Computed values

Q: What does rev-vdW-DF2 give for a sheet of MoSe2 (bilayer, 180° twist, Se above a hollow site)?
A: The ionization potential (IP) is 5.38 eV.

Q: What does DFT (PBE) give for C15 HfFe2 (Fd-3m, cubic)?
A: The density is 11.34 g/cm^3, the mean NN distance is 2.609 Å, the length of lattice vector a is 6.979 Å and the average nearest-neighbor distance around Fe (CN = 6) is 2.467 Å.
Experimentally, it has a = 7.02 Å.

Q: What does PET-MAD-S 1.6+D3(BJ) (machine-learned potential) give for a sheet of Sc2SeTe2 (two layers, parallel, Te over Sc)?
A: The adhesion energy between the two layers is 0.323 J m-2.

Task: estimate the DFT (PBE) result for ordered NiSi0.25Ge0.75 (Pm, monoclinic).
Answer: average nearest-neighbor distance around Ni (CN = 10) 2.565 Å

Task: estimate the PBE+D3(BJ) result for a sheet of GaSe (two monolayers in the same orientation, selenium above gallium).
Answer: electron affinity 3.97 eV

Q: What does PBE+D3(BJ) give for Cd4Zn2Se3S3 (Pc) (2 + 2 superlattice)?
A: The electron band mass is 0.10 m_0.

Q: What does LDA (VWN) give for a sheet of VTe2?
A: The D(E) averaged from about 0.2 eV below to about 0.2 eV above EF is 0.850 states/eV per atom, the spin polarisation in the vicinity of the Fermi level is -14.54 % and the largest atomic spin magnetic moment is 0.278 Bohr magnetons.

Task: estimate the SCAN result for Ti2AlC MAX phase.
Answer: D(E) averaged from about 0.4 eV below to about 0.4 eV above EF 0.354 states/eV per atom

Q: What does MACE-MPA-0 (machine-learned potential) give for ordered Cd0.5Mg0.25Zn0.25O (P-4m2, tetragonal) (periodic 1/1 multilayer)?
A: The compression modulus is 102 GPa.

Task: estimate the DFT-LDA result for a sheet of B2CTe (2L, θ = 180°, B atop Te).
Answer: D(E) averaged from about 0.2 eV below to about 0.2 eV above EF 0.244 states/eV per atom and adhesion energy between the two layers 0.435 J m-2

Q: What does DFT-LDA give for a sheet of TiSe2 (remark: doubtful: it includes the strain energy of another functional's geometry)?
A: The formation enthalpy is -1.07 eV atom⁻¹.

Task: estimate the DFT (PBEsol) result for TaMo (P4/nmm, tetragonal) (periodic 2/2 multilayer).
Answer: product of resistivity and electron mean free path along the c direction 7.835 10⁻¹⁶ Ω m²